ordered W0.5Mo0.5O3 [Cmcm], under biaxial strain of -1.5% in the (001) plane
functional: DFT-LDA
theoretical VBM–CBM gap: 0.3 eV

silver perrhenate scheelite
functional: DFT (PBEsol)
theoretical VBM–CBM gap: 1.8 eV

In2AsN [P-4m2], -3% equibiaxial strain in (001), other strain components zero
functional: vdW-DF
theoretical VBM–CBM gap: 0.0 eV

α-quartz silica, uniaxial ε_[0001] = +2.4%, ε⊥ = 0
functional: r2SCAN+D3(BJ)
theoretical VBM–CBM gap: 6.5 eV
experiment: unstrained SiO2 (quartz, P3121): band gap = 9.0 eV (approximate)

BaZr3O6 [R32], at a pressure of 5 GPa
functional: r2SCAN meta-GGA
theoretical VBM–CBM gap: 0.0 eV

ordered MnPS1.5Se1.5 [R3]
functional: HSE06 hybrid DFT
theoretical VBM–CBM gap: 2.6 eV

Hf2ZrS6 [P-3m1], under biaxial strain of -2.25% in the (0001) plane
functional: DFT-LDA
theoretical VBM–CBM gap: 0.5 eV

ordered Ge0.5Si0.5O2 [I41md], uniaxial ε_[001] = +2.25%, ε⊥ = 0
functional: PBE0@PBE
theoretical VBM–CBM gap: 5.3 eV

ordered In0.5Al0.5N [P3m1], under biaxial strain of +0.8% in the (0001) plane
functional: GLLB-SC
theoretical VBM–CBM gap: 2.1 eV
experiment: In0.5Al0.5N (alloy, wurtzite, P63mc): optical gap = 2.56 eV (film, sputtered on sapphire, degenerate n-type 10^20-10^21 cm-3, Burstein-Moss shifted)

Cu4InAu3Sn4 [P4mm]
functional: DFT (PBEsol)
theoretical VBM–CBM gap: 0.0 eV

Pb2Hg2SeTe3 [Cm], +1.2% uniaxial strain along [010]
functional: HSE06@PBE
theoretical VBM–CBM gap: 1.1 eV

Hf2ZrGeO8 [P2/m]
functional: HSE06@PBE
theoretical VBM–CBM gap: 4.4 eV

1T-Li2MnO2, uniaxial strain ε = +0.5% along [0001]
functional: DFT (PBEsol)
theoretical VBM–CBM gap: 1.0 eV

ScAg2Mg [Fm-3m], -3.6% equibiaxial strain in (110), other strain components zero
functional: DFT (PBE)
theoretical VBM–CBM gap: 0.0 eV

Hf3Cu4Ge2 [P-62m], uniaxial strain ε = +1.2% along [11-20]
functional: DFT-LDA
theoretical VBM–CBM gap: 0.0 eV

ordered GaP0.25As0.75 [Amm2]
functional: GW (G0W0 from PBEsol)
theoretical VBM–CBM gap: 1.1 eV
experiment: GaP0.25As0.75 (alloy, F-43m): band gap = 1.72 eV (film, photoluminescence)